Computed values

Rh2Co3Ni (C2/m, #12), -1% strain applied along the [001] axis by HSE06 → DOS within ~0.2 eV of EF 0.322 states/eV per atom, spin polarization ratio near the Fermi energy -20.76 %, largest single-site spin moment (m_max) 2.303 μ_B
NaAgCdSiO4 (I-4, #82) by r²SCAN → ΔEf -1.83 eV/atom
zinc-blende mercury selenide (F-43m, #216), -2% biaxial strain parallel to (111) by r²SCAN → cell volume per atom 29.1 Å³ per atom; vs lab value: unstrained HgSe (F-43m): volume = 28.07 Å³/atom (diffraction)
Li2SnSe3 (Imm2, #44) by LAK → cell volume per atom 26.3 Å³ per atom; vs lab value: Li2SnSe3 (Cc): volume = 25.08 Å³/atom (173 K, diffraction)
MgAu2Al (P4/mmm, #123) by r²SCAN → elastic stiffness constant C13 105.8 GPa, elastic stiffness constant C33 130.9 GPa, elastic stiffness constant C44 52.21 GPa, Poisson's ratio (Voigt–Reuss–Hill average) 0.371, longitudinal sound velocity vl (polycrystalline) 3.797 km/s, S-wave velocity of the polycrystalline material 1.719 km/s
Ni6BSi2 (P-62m, #189) by HSE06 (remark: doubtful: it includes the strain energy of another functional's geometry) → ΔEf -0.48 eV/atom
HfCo3B (Pm-3m, #221) by mBEEF → ΔEf -0.37 eV/atom
Al3Ga5C2O8 (P1, #1) by PBEsol → ΔEf -1.72 eV/atom